First-principles data

When a neutral vacancy on the Ca sublattice (VCa) in SrCaAsI (Pmm2) (32-atom supercell, elemental reference states) is calculated with PBEsol (remark: doubtful: the cell isn't fully relaxed), the E_form is 1.98 eV. We ran PBE+D3(BJ) on the (11-20) surface plane of Ga2AlB2P5 (R3m) (d_slab = 3.6 Å) and found that its IP is 5.34 eV. When the (11-20) surface of Ge5SSe2Te2 (R3m) (8.0 Å film) is calculated with WC (remark: doubtful), the calculated minimum direct band gap is 0.813 eV. When the (11-20) surface of InGa2As2Sb (P3m1) (6.3 Å film) is calculated with PBEsol, the IP is 4.84 eV. When the (001) surface plane of NiS (Fm-3m) (d_slab = 9.3 Å) is calculated with PBE, the workfunction is 4.99 eV. We ran HSE03 on CdZnO2 (P3m1) and found that its calculated electronic band gap is 1.28 eV. When the (11-20) surface plane of Al2NP (P3m1) (d_slab = 15.7 Å) is calculated with HSE06, the conduction band minimum below the vacuum level is 4.07 eV. When neutral antisite In on the P sublattice (InP) (site 2 of 4) in In3P2As (P3m1) (36-atom supercell, elemental reference states) is calculated with PBE+D3(BJ) (remark: doubtful: it includes the strain energy of another functional's geometry), the E_form is 2.67 eV. We ran LDA on the (11-20) surface plane of CoNiAsSb (P3m1) (d_slab = 7.4 Å) and found that its workfunction is 4.97 eV. When AlB2-type YB2 is calculated with PBEsol, the N(E) within ~0.4 eV of EF is 0.340 states/eV per atom, the arithmetic mean of the Voigt and Reuss shear moduli is 159.7 GPa, the aggregate Young's modulus Y (VRH) is 366.3 GPa, the elastic constant C11 is 379.1 GPa, the elastic constant C12 is 50.14 GPa and the elastic constant C13 is 86.75 GPa. When MoSeTe (P-6m2) is calculated with rev-vdW-DF2, the elastic constant C13 is 12.49 GPa, the elastic constant C33 is 49.58 GPa, the elastic constant C44 is 18.74 GPa and the Poisson's ratio νH in the Hill approximation is 0.204. We ran PBEsol on the (11-20) surface of InGa4Sb5 (R3m) (6.7 Å film) and found that its calculated electronic band gap is 0.23 eV. When the (11-20) surface plane of Ga2NP (P3m1) (d_slab = 7.1 Å) is calculated with PBEsol (remark: doubtful: it includes the strain energy of another functional's geometry), the surface formation energy is 0.58 J/m^2. We ran PBEsol on Mg2Zn2SiGeO8 (Imm2) and found that its formation energy is -2.31 eV/atom. We ran SevenNet-0 (machine-learned potential) on HfSi2GeO8 (P-1) and found that its formation energy is -2.52 eV/atom. We ran SCAN on CoNi4Al3Si2 (Amm2) (remark: doubtful: it includes the strain energy of another functional's geometry) and found that its ΔE_mix vs. Cmmm CoNi4Al5 and Cmmm CoNi4Si5 is -45.74 meV per atom. When Ca4Se3SO12 (Pm) is calculated with MACE-MPA-0 (machine-learned potential), the arithmetic mean of the Voigt and Reuss shear moduli is 28.17 GPa, the aggregate Young's modulus Y (VRH) is 73.82 GPa, the maximum zone-centre phonon frequency ω_max of the modelled cell is 843.3 cm⁻¹, the ΔE_mix vs. Pnma CaSeO3 and Pnma CaSO3 is 4.708 meV per atom, the Poisson's ratio νH in the Hill approximation is 0.310 and the polycrystalline longitudinal sound velocity is 5.428 km/s. When SnSi4C5 (Cm) is calculated with optB88-vdW, the formation energy is 0.02 eV/atom. We ran TPSS on CaMg3O4 (Pm-3m) (remark: doubtful: it includes the strain energy of another functional's geometry) and found that its ΔE_mix vs. Fm-3m CaO and Fm-3m MgO is 146.9 meV per atom. We ran PBE on the (0001) surface plane of Hg3Li (P63/mmc) (d_slab = 12.0 Å) and found that its average nearest-neighbor distance ⟨dNN⟩ is 3.049 Å, its distance between the top and bottom atomic planes of the slab is 10.11 Å and its minimum distance between any two atoms is 2.916 Å. When langasite-type Ba3Zn3P2TeO14 is calculated with MACE-MPA-0 (machine-learned potential), the volume is 15.0 Å3/atom. In experiments on it, the volume is 14.28 Å³/atom (293 K, diffraction). When the (001) surface plane of SC16 GaAs (Pa-3) (d_slab = 10.6 Å) is calculated with r²SCAN, the IP is 5.02 eV. In the lab, GaAs (F-43m) shows an ionisation energy of 5.4 eV ((001) face, c(2x8) reconstruction, corrected value, ultraviolet photoemission). We ran PBE on neutral antisite Ga on the P sublattice (GaP) in Ga4P3N (P-43m) (32-atom supercell, elemental reference states) and found that its E_form is 1.95 eV. When SnPbSeTe (P4/nmm) is calculated with LDA (remark: doubtful), the calculated occupied-unoccupied gap is 0.105 eV.